Calculated properties

HSE predicts that Ru2HfGe (Fm-3m) has a calculated least direct gap of 0.58 eV. Experimentally, Dy2O3 (Ia-3) has a band gap of 4.9 eV (optical edge). HSE predicts that A-type dysprosium oxide (remark: 4f levels left out) has a calculated band gap of 5.83 eV. r²SCAN gives LuAuGe (F-43m) (no spin) a calculated band gap of 0.00 eV. r²SCAN+U gives ScFeO2 (R-3m) a net moment of 0.75 μB per atom. HSE gives K2SrO4 (P-4m2) a calculated least direct gap of 3.41 eV. r²SCAN predicts that U2KO6 (P4/nmm) (remark: the magnetic order is undecided) has a largest atomic moment of 0.89 μB, a magnetisation of 0.00 T and a lead of parallel spins over the best other order of 0.0 meV per magnetic atom. r²SCAN gives FeSr4Se5 (P4/nmm) a volume of 29.6 Å³ per atom. GGA-PBEsol predicts that ULuO4 (P4/mmm) (remark: the magnetic order is undecided) has a largest atomic moment of 0.90 μB, a magnetisation of 0.16 T, a size of the spin polarisation at Fermi level of 100 % and a lead of parallel spins over the best other order of 4 meV per magnetic atom. r²SCAN+D4 gives P2NH3I4 (P1) a density of 3.56 g/cm³ and an energy above competing phases of 127 meV/atom. HSE06 with spin-orbit coupling gives HfBrCl2 (Amm2) an excess of the least direct gap over the band gap by HSE06 with spin-orbit coupling of 0.10 eV and a narrowing of HSE06's band gap by spin-orbit coupling of 0.00 eV. r²SCAN+U predicts that KMnFeO4 (P1) has an energy of formation of -1.88 eV per atom. GGA-PBE predicts that CsS (Immm) has a calculated least direct gap of 1.90 eV. r²SCAN predicts that Pd3Ru3Ta2 (Pmmm) has an energy of formation of -0.32 eV per atom. r²SCAN+rVV10 predicts that CsNiSe2H (P21/m) has a density of 4.45 g/cm³, an energy above competing phases of 94 meV/atom and a cohesive energy of 3.27 eV/atom. r²SCAN gives TlCd2Ca2Li (Cmcm) a net moment of 0.00 μB per atom. r²SCAN+U predicts that VBaO3 (P63/mmc) has a largest atomic moment of 0.53 μB, a magnetisation of 0.00 T and a lead of parallel spins over the best other order of -76.3 meV per magnetic atom.